First-principles data

## tetragonal intermetallic Mn₂Fe₂PdNi₃ [P4/mmm, tetragonal], (110)-oriented surface, 7.5 Å film
r2SCAN meta-GGA results
WF: 4.50 eV

## Magnéli phase Ti₈O₁₅
MS0 results
remark: doubtful: it includes the strain energy of another functional's geometry
formation energy: -3.27 eV per atom
experimental value: formation enthalpy -7105 kJ/mol (298 K)

## orthorhombic intermetallic Hf₂Pd₂Au [Cmcm, orthorhombic]
HSE03 results
density of electronic states g(E) within roughly 0.2 eV on either side of the Fermi level: 0.445 states/eV per atom

## double perovskite strontium aluminum tantalate, lutetium atom occupying a strontium lattice site (LuSr), 1 in 8
SevenNet-l3i5 (machine-learned potential) results
energy of substitution: 0.26 eV

## tetragonal strontium orthostannate [P4₂/ncm, tetragonal], phosphorus atom occupying a tin lattice site (PSn), 1 in 4
r2SCAN meta-GGA results
lattice parameter along the a axis: 5.661 angstrom
length of lattice vector c: 12.53 angstrom
average nearest-neighbor distance at the 6-coordinate dopant site: 1.771 angstrom
atomic volume change ΔΩ/Ω0: -3.609 %

## U2OsAl3 [P63/mmc]
rVV10 results
magnetic moment per atom: 0.82 μB/atom

## orthorhombic intermetallic Pd₂Au₅Ag [Pbam, orthorhombic], neutral gold monovacancy (VAu) (site 2 of 3), 32-atom cell
DFT (PBEsol) results
density of electronic states g(E) within roughly 0.4 eV on either side of the Fermi level: 0.397 states/eV per atom

## Ta5Te2, Nb substituting for Ta (next to 13 Ta and 1 Te) in a sheet, 1 in 20
r²SCAN+SOC results
remark: doubtful: it includes the strain energy of another functional's geometry
energy of substitution: -0.02 eV

## FeCo2 [R3m], neutral Co vacancy (6-fold site), 24-atom cell, Fe-rich
HSE06 hybrid DFT results
remark: doubtful: it includes the strain energy of another functional's geometry
defect formation enthalpy ΔHf: -0.99 eV

## 1T-NbS2 [P-3m1]
r²SCAN+D3(BJ) results
lattice parameter along the a axis: 3.369 angstrom
length of lattice vector c: 5.878 angstrom
experimental value: NbS2 (P-3m1): a = 3.42, c = 5.938 Å (film, 293 K, synchrotron powder XRD)

## monoclinic potassium lithium thorium sulfide (K₂Li₂ThS₄) [C2/m, monoclinic], (010)-oriented surface, 4.1 Å film
HISS results
IP: 5.69 eV

## orthorhombic Rb₂KOCl [Cmcm, orthorhombic], (110)-oriented surface, 7.9 Å film
r2SCAN meta-GGA results
IP: 1.77 eV

## Ni3In [Pm-3m], W substituting for In, 1 in 8
PBEsol+DMFT results
largest long-lived d-shell local moment in the paramagnetic state: 0.167 μ_B
highest instantaneous on-site magnetic moment of the d electrons: 1.010 μ_B

## intermetallic LaAuIn, film, in (001) orientation,, about 12 Å thick (on the ordered crystal's own axes), with Ca for the outermost La
AM05 results
density of electronic states g(E) within roughly 0.2 eV on either side of the Fermi level: 0.701 states/eV per atom

## orthorhombic vanadium nickel silicide (V₃Ni₄Si₄) [Immm, orthorhombic]
DFT (PBEsol) results
density of electronic states g(E) within roughly 0.4 eV on either side of the Fermi level: 0.855 states/eV per atom

## orthorhombic Nb₄VC₂N₃ [Amm2, orthorhombic], neutral niobium monovacancy (v_Nb) (site 2 of 4), 50-atom cell
r2SCAN meta-GGA results
density of electronic states g(E) within roughly 0.4 eV on either side of the Fermi level: 0.501 states/eV per atom

## RbAgC2 [P4/mmm], (110) surface, 18.9 Å film
BLYP results
remark: doubtful: it includes the strain energy of another functional's geometry
surface energy per unit area: 0.09 J/m2

## monoclinic Sb₇PS₁₂ [Pm, monoclinic]
PET-OMAD-S (machine-learned potential) results
remark: doubtful: it includes the strain energy of another functional's geometry
formation energy: -0.25 eV per atom

## trigonal titanium tungsten aluminum carbide (Ti₃WAl₂C₂) [P3m1, trigonal], (112̄0)-oriented surface, 7.5 Å film
HSE03 results
calculated Eg: 0.00 eV

## rhombohedral intermetallic La₄InGa₃ [R3̄m, rhombohedral]
PET-MAD-S 1.6 (machine-learned potential) results
formation energy: -0.61 eV per atom

## monoclinic vanadium aluminum oxide (VAlO₃) [P2₁/m, monoclinic], (010)-oriented surface, 12.2 Å film
HSE06 hybrid DFT results
remark: not the ground state
surface energy per unit area: 1.48 J/m2

## RuSnPb [Ima2]
HSE06 hybrid DFT results
atomic volume: 20.3 A^3/atom

## triclinic cesium tin bismuth antimonide (Cs₆Sn₂BiSb₅) [P1, triclinic]
PET-MAD-S 1.6 (machine-learned potential) results
polycrystalline shear wave velocity: 1.393 km/s
θD^el: 129.0 K

## Hf2Nb4CN5 [P3m1], neutral Nb vacancy (site 4 of 4), 48-atom cell
DFT (PBEsol) results
density of electronic states g(E) within roughly 0.4 eV on either side of the Fermi level: 0.307 states/eV per atom

## orthorhombic hafnium nickel germanide (HfNiGe₂) [Pmn2₁, orthorhombic]
DFT (PBEsol) results
atomic volume: 15.7 A^3/atom

## orthorhombic Ti₂N₂O [Cmc2₁, orthorhombic]
TM results
calculated smallest direct gap: 2.345 eV

## trigonal lithium zirconium selenide (LiZrSe₂) [P3̄m1, trigonal], (112̄0)-oriented surface, 11.0 Å film
r2SCAN meta-GGA results
WF: 4.27 eV

## alpha-cristobalite silica [P4₁2₁2, tetragonal], vanadium atom occupying a silicon lattice site, 1 in 8
DD-PBE0 results
calculated largest energy gap near the Fermi level: 6.997 eV
calculated E_gap (HOMO-LUMO): 6.997 eV
net magnetic moment of the simulation cell (spin only): 1 μ_B
largest local spin magnetic moment μ_spin: 0.816 μ_B
experimental value: undoped SiO2 (phase not stated): band gap 9.0 eV (indirect)

## ruthenium silicide (Ru₂Si), film, in (010) orientation,, about 8 Å thick, with W for the outermost Ru
vdW-DF2 results
density of electronic states g(E) within roughly 0.2 eV on either side of the Fermi level: 0.830 states/eV per atom

## Cu3VSTe3 [R3m]
PET-OMAD-S+D3(BJ) (machine-learned potential) results
formation energy: -0.21 eV per atom

## hexagonal intermetallic BaPd₂Al₃ [P6/mmm, hexagonal], copper atom occupying a palladium lattice site (CuPd), 1 in 12
HSE06 hybrid DFT results
density of electronic states g(E) within roughly 0.4 eV on either side of the Fermi level: 0.512 states/eV per atom

## ScTi2Ru3 [P4/mmm]
HSEsol results
density of electronic states g(E) within roughly 0.4 eV on either side of the Fermi level: 0.286 states/eV per atom